First-principles data

GeTi$_2$SnO$_6$ (P4/mmm) by PBEsol -> hole mass (harmonic mean over directions) 0.363 m_e, shear modulus (Hill average) 86.88 GPa, Young's modulus (Hill average) 226.8 GPa, elastic constant C11 326.1 GPa, elastic constant C12 131.4 GPa
Ge2HfZrO6 (P4/mmm) by AM05 (remark: doubtful) -> hole mass (harmonic mean over directions) 1.591 m_e
Mo$_2$W$_2$Se$_7$Te (P3m1) by PBE+D3(BJ) -> hole mass (harmonic mean over directions) 1.231 m_e, shear modulus (Hill average) 42.74 GPa, Young's modulus (Hill average) 102.1 GPa, elastic constant C11 186.8 GPa, elastic constant C12 37.27 GPa
Ta$_2$ScYO$_8$ (C2), under +4.5% shear between [100] and [010] by LDA (remark: doubtful) -> hole mass (harmonic mean over directions) 2.105 m_e
Ti$_2$ZrSr$_3$O$_9$ (P-3m1), under +2.25% shear between [11-20] and [0001] by PBEsol (remark: doubtful) -> hole mass (harmonic mean over directions) 1.224 m_e
ordered ZnSe$_{0.75}$Te$_{0.25}$ (P3m1) by LDA -> hole mass (harmonic mean over directions) 0.236 m_e, shear modulus (Hill average) 28.97 GPa, Young's modulus (Hill average) 75.78 GPa, elastic constant C11 106.8 GPa, elastic constant C12 49.33 GPa
AlInSeTe (P3m1), biaxially strained by +0.8% in the (0001) plane by rev-vdW-DF2 -> hole mass (harmonic mean over directions) 0.727 m_e, energy relative to the unstrained cell 0.875 meV/atom, mean in-plane stress, positive in tension 0.589 GPa
ordered Hf$_{0.5}$Ti$_{0.5}$Br$_4$ (P2) by LDA (remark: doubtful) -> hole mass (harmonic mean over directions) 1.109 m_e
Sn$_3$GeSi$_2$N$_8$ (Pm), biaxially strained by -0.8% in the (010) plane by PBE (remark: doubtful) -> hole mass (harmonic mean over directions) 1.681 m_e
ZnCd$_2$MgS$_4$ (Cm), at the lattice parameters of MgCd$_2$ZnSe$_4$ by vdW-DF-C09 -> hole mass (harmonic mean over directions) 0.376 m_e
wurtzite SnC, biaxially strained by +0.75% in the (0001) plane by optB88-vdW -> hole mass (harmonic mean over directions) 0.156 m_e, energy relative to the unstrained cell 1.738 meV/atom, mean in-plane stress, positive in tension 2.123 GPa
Cd2Zn2SeSTe2 (P3m1), on the lattice of Hg2Zn2SeSTe2 by optB88-vdW+U -> hole mass (harmonic mean over directions) 0.195 m_e
BiSeS (C2/m) by optB88-vdW -> hole mass (harmonic mean over directions) 0.450 m_e
WMo3S3Se5 (P3m1), -3.6% biaxial strain in the (0001) plane, other dimensions held by PBE+D3(BJ) (remark: doubtful: the gap is so narrow that the bands may be inverted) -> hole mass (harmonic mean over directions) 1.393 m_e
SBr (Aea2) by r2SCAN+rVV10 (remark: doubtful) -> hole mass (harmonic mean over directions) 1.151 m_e
Al2AsSb (R3m) by LDA -> hole mass (harmonic mean over directions) 0.233 m_e
Hg$_4$SbB$_3$O$_{10}$ (Cm) by PBE+D4 (remark: doubtful) -> hole mass (harmonic mean over directions) 2.542 m_e
Ti$_3$SrBa$_2$O$_9$ (Amm2), biaxially strained by -1% in the (001) plane by PBEsol (remark: doubtful) -> hole mass (harmonic mean over directions) 1.168 m_e
Al$_3$ScO$_6$ (Cm) by PBE -> hole mass (harmonic mean over directions) 2.422 m_e
LaScHf2O7 (C2/c), C2 order with 33% unlike pairs by r²SCAN (remark: doubtful) -> hole mass (harmonic mean over directions) 1.971 m_e
TiSiO4 (Cmmm) by LDA+U -> hole mass (harmonic mean over directions) 1.586 m_e, shear modulus (Hill average) 140.5 GPa, Young's modulus (Hill average) 359.0 GPa, Poisson's ratio (Hill average) 0.278, longitudinal speed of sound in a polycrystal 10.31 km/s
ordered In$_{1.5}$Al$_{0.5}$O$_3$ (R3) by revPBE (remark: doubtful) -> hole mass (harmonic mean over directions) 2.407 m_e
SnAg$_3$P$_7$ (P2$_1$/m), biaxially strained by +2% in the (001) plane by PBEsol -> hole mass (harmonic mean over directions) 0.590 m_e, energy relative to the unstrained cell 7.576 meV/atom, mean in-plane stress, positive in tension 3.048 GPa
rhombohedral FeBiO$_3$, biaxially strained by +1.5% in the (0001) plane by r²SCAN (remark: doubtful) -> hole mass (harmonic mean over directions) 1.527 m_e
AgLiGeS$_3$ (P2$_1$) by PBE -> hole mass (harmonic mean over directions) 1.661 m_e
berlinite (AlPO$_4$) (P3$_1$21) by PBE (remark: doubtful) -> hole mass (harmonic mean over directions) 3.733 m_e
NaCl-type RbH by PBE -> hole mass (harmonic mean over directions) 0.871 m_e
AlAgC$_2$O$_6$ (R-3) by LDA (remark: doubtful) -> hole mass (harmonic mean over directions) 3.008 m_e
CuAlI3Br (Cm), at 1.5 GPa by PBE+D3(BJ) -> hole mass (harmonic mean over directions) 0.779 m_e
CaMg2Bi2 (P-3m1) by TPSS -> hole mass (harmonic mean over directions) 0.105 m_e; vs observed: hole mass = 0.46 m_e (single crystal, density-of-states mass from room-temperature Seebeck and Hall data)
ZnMgPI (P3m1), P = 2 GPa by PBEsol -> hole mass (harmonic mean over directions) 0.526 m_e
ordered Sn$_{0.75}$Si$_{0.25}$O$_2$ (Cmmm), P = 20 GPa by PBE -> hole mass (harmonic mean over directions) 1.454 m_e